Simulation summary

SrSnV2O8 (C2/c, #15), La substitutional on Sr (La_Sr), optimal growth conditions for forming the defect | r2SCAN with HSE06 band edges (remark: further charges may be stable) | defect formation energy at mid-gap: -0.21 eV
CrF4 (chromium(IV) fluoride) (C2/c, #15) | r2SCAN+U+rVV10 | average volume per atom: 11.7 A^3/atom [expt.: volume = 12.42 Å³/atom (diffraction)]
HgCd2S3 (Cmc21, #36), (110) face, top layer HgCdS2, then Cd2S2, from the bulk band edges | DFT-HSE06 | electron affinity χ: 4.77 eV
AgCuZnSiTe4 (I-4, #82), (110) face, top layer half a layer of AgCuTe2, then Te, from the bulk band edges | DFT-HSE06 | ionization energy: 5.49 eV
SrMg3Ga (P21/m, #11), (001) face, top layer Mg, then Sr | DFT-r2SCAN | displacement of surface magnesium atoms away from the middle of the slab: -0.21 Å
MoSe0.75S1.25 (P63/mmc), random alloy | r2SCAN+rVV10 | formation energy per atom: -0.90 eV/atom
Zn2OS (I-42d, #122), (101) face, top layer half a layer of Zn, then S, from the bulk band edges | DFT-r2SCAN | electron affinity χ: 4.57 eV
C16H6O8Zn2 (C2/c, #15), (10-1) face, top layer O, then CO and H, from the bulk band edges | r2SCAN+rVV10 | ionization energy: 8.32 eV